At the DFT (r2SCAN) level, SrNiSi₃ (space group I4mm, no. 107) shows a cell volume per atom of 17.0 Å^3/atom.

At the DFT (r2SCAN) level, CsIn₅Te₈ (space group I4̄, no. 82) shows a total magnetic moment per atom of 0.00 μB per atom.

According to DFT (r2SCAN), CeGd₂Pt₂ (space group R3̄, no. 148) has a density ρ of 11.11 g cm⁻³, an E_compound − E_competing phases of 17 meV/atom, a cohesive energy of the solid of 5.70 eV/atom and a Fermi-level density of states of 1.01 per eV per atom.

At the hybrid DFT (HSE06) level, K₃OF (space group R3c, no. 161) shows a calculated bandgap of 2.52 eV.

At the r²SCANh level, Li2SrTiO4 (space group I-4) shows a calculated bandgap of 5.61 eV.

At the hybrid DFT (HSE06) level, LiClO₄ (space group I4̄, no. 82) shows a cell volume per atom of 16.2 Å^3/atom. In the lab, LiClO4 (Pnma) shows a volume of 11.91 Å³/atom (173 K, diffraction).

According to DFT (r2SCAN), RbCON₄H (space group P1̄, no. 2) has a formation enthalpy of -0.41 eV/atom.

At the r²SCAN+rVV10 level, CrCl₂·2H₂O (space group C2/m, no. 12) shows a total magnetic moment per atom of 0.00 μB per atom.